According to r2SCAN+rVV10, orthorhombic FrNiH (Cmcm, #63) (lattice parameters set to FrPdH values) has an average DOS within approximately ±0.2 eV of the Fermi level of 0.442 states/eV per atom. At the HSE06 level, monoclinic Nb2WMoC4 (Cm, #8) shows an average DOS within approximately ±0.2 eV of the Fermi level of 0.351 states/eV per atom. At the PBEsol level, cubic ZrIrCuAl (F-43m, #216) shows an average DOS within approximately ±0.2 eV of the Fermi level of 0.703 states/eV per atom, a mean Fermi velocity ⟨vF⟩ of 3.465 10⁵ m/s, a GH of 34.32 GPa, a Hill-averaged Young's modulus of 96.81 GPa, an elastic tensor component C11 of 210.8 GPa and an elastic tensor component C12 of 165.2 GPa. According to PBEsol, orthorhombic Sr2CuGa3 (Pmm2, #25) has an average DOS within approximately ±0.2 eV of the Fermi level of 0.621 states/eV per atom, a directionally averaged bare plasma frequency of 4.586 eV and a ρ0λ averaged over transport directions of 13.78 10⁻¹⁶ Ω m². At the r2SCAN level, tetragonal HfPtPdCu (I-4m2, #119) (+1.6% biaxial strain parallel to (001)) shows an average DOS within approximately ±0.2 eV of the Fermi level of 0.361 states/eV per atom, a mean Fermi velocity ⟨vF⟩ of 5.700 10⁵ m/s and a mean in-plane stress σ∥ (positive = tensile) of 3.638 GPa. According to MN15-L, tetragonal Nb3Te2 (I4/mmm, #139) (-1% biaxial strain parallel to (001)) has an average DOS within approximately ±0.2 eV of the Fermi level of 0.443 states/eV per atom. According to LDA, tetragonal CrNi2Ag (P4/mmm, #123) (under an applied pressure of 10 GPa) has an average DOS within approximately ±0.2 eV of the Fermi level of 0.838 states/eV per atom and a mean Fermi velocity ⟨vF⟩ of 3.504 10⁵ m/s. At the r2SCAN level, hexagonal Ta4AuSiC2 (P-6m2, #187) shows an average DOS within approximately ±0.2 eV of the Fermi level of 0.381 states/eV per atom. According to optB88-vdW, AuAl (Pm-3m) has an average DOS within approximately ±0.2 eV of the Fermi level of 0.383 states/eV per atom and a mean Fermi velocity ⟨vF⟩ of 10.23 10⁵ m/s. According to r2SCAN, tetragonal Au2HgGeTe4 (I-42m, #121) has an average DOS within approximately ±0.2 eV of the Fermi level of 0.106 states/eV per atom. At the LDA level, monoclinic Nb5VMo2 (C2, #5) (under uniaxial strain of -4.5% in the [100] direction) shows an average DOS within approximately ±0.2 eV of the Fermi level of 0.965 states/eV per atom. According to PBEsol, tetragonal Sr2Cr3As2O2 (I-4m2, #119) (under an applied pressure of 8 GPa) has an average DOS within approximately ±0.2 eV of the Fermi level of 0.363 states/eV per atom, a spin polarization near EF of 28.11 % and a highest spin magnetic moment among all atomic sites of 2.526 Bohr magnetons. When Sr2Cr3As2O2 (I4/mmm) at ambient pressure is measured, the ordered moment is 2.68 μB (for Cr, neutron powder diffraction). According to optB88-vdW, orthorhombic IrCu3 (Pmm2, #25) has an average DOS within approximately ±0.2 eV of the Fermi level of 0.685 states/eV per atom. At the HISS level, cubic VGe (P213, #198) shows an average DOS within approximately ±0.2 eV of the Fermi level of 0.282 states/eV per atom. At the BEEF-vdW level, rhombohedral Zr2Pt3In2 (R-3m, #166) shows an average DOS within approximately ±0.2 eV of the Fermi level of 0.585 states/eV per atom. At the LDA level, monoclinic Tl2SnPbSe3 (Cm, #8) (lattice parameters set to Tl2SnPbS3 values) shows an average DOS within approximately ±0.2 eV of the Fermi level of 0.073 states/eV per atom.